{"compound": "Cu", "space_group": "Fm-3m", "system": "at 6 GPa", "method": "EAM (force field)", "atomic volume [A^3/atom]": 11.3, "experiment": "Cu (Fm-3m) at ambient pressure: volume = 11.81 Å³/atom (diffraction)"}